Simulation summary

HSE06 hybrid DFT run on SnCd₂Pb₂S₅ (I4mm), -1% biaxial strain parallel to (110) finished: a-axis lattice constant = 4.084 Å, c lattice constant = 28.50 Å, crystallographic density D_x = 6.417 g/cc, avg. NN distance r_NN = 2.662 Å, min. Sn–1NN distance = 2.615 Å, longest Sn bond length in the first coordination shell = 3.438 Å
r2SCAN meta-GGA run on La5PSb4 (I4/mmm), +1.2% biaxial strain in the (001) plane finished: a-axis lattice constant = 4.635 Å, c lattice constant = 32.16 Å, crystallographic density D_x = 5.827 g/cc, avg. NN distance r_NN = 3.166 Å, min. P–1NN distance = 3.024 Å, longest P bond length in the first coordination shell = 3.278 Å
GGA-PBEsol run on Ni₈Pt₃Fe (P2/m) finished: a-axis lattice constant = 5.104 Å, b lattice parameter = 3.606 Å, c lattice constant = 8.061 Å, crystallographic density D_x = 13.10 g/cc, avg. NN distance r_NN = 2.541 Å, conventional unit-cell parameter β = 108.4 °
HSE06+D3 run on N (Immm), at a pressure of 4.5 GPa finished: a-axis lattice constant = 3.229 Å, b lattice parameter = 4.214 Å, c lattice constant = 4.295 Å, crystallographic density D_x = 1.592 g/cc, avg. NN distance r_NN = 1.101 Å, min. N–1NN distance = 1.101 Å; vs observed: N (solid) at ambient pressure: density = 1.03 g/cm³ (frozen solid)
GGA-PBEsol run on CoPt4 (I4/mmm), no spin finished: a-axis lattice constant = 2.725 Å, c lattice constant = 18.88 Å, crystallographic density D_x = 19.87 g/cc, avg. NN distance r_NN = 2.627 Å
HSE06 hybrid DFT run on TlHgCsCl₆ (P312) finished: a-axis lattice constant = 6.911 Å, c lattice constant = 7.765 Å, crystallographic density D_x = 3.881 g/cc, avg. NN distance r_NN = 2.715 Å
r2SCAN meta-GGA run on Zr4TiCrN6 (C2/m) finished: a-axis lattice constant = 12.48 Å, b lattice parameter = 3.128 Å, c lattice constant = 7.437 Å, crystallographic density D_x = 6.576 g/cc, avg. NN distance r_NN = 2.014 Å, conventional unit-cell parameter β = 107.3 °
HSE06+D3 run on C14H12O8S4 (P-1) finished: a-axis lattice constant = 6.842 Å, b lattice parameter = 7.992 Å, c lattice constant = 8.450 Å, crystallographic density D_x = 1.657 g/cc, avg. NN distance r_NN = 1.247 Å, min. C–1NN distance = 1.086 Å; vs observed: a = 6.867, b = 7.878, c = 8.434 Å (single crystal, 100 K, single-crystal X-ray diffraction, on the paper's own axes)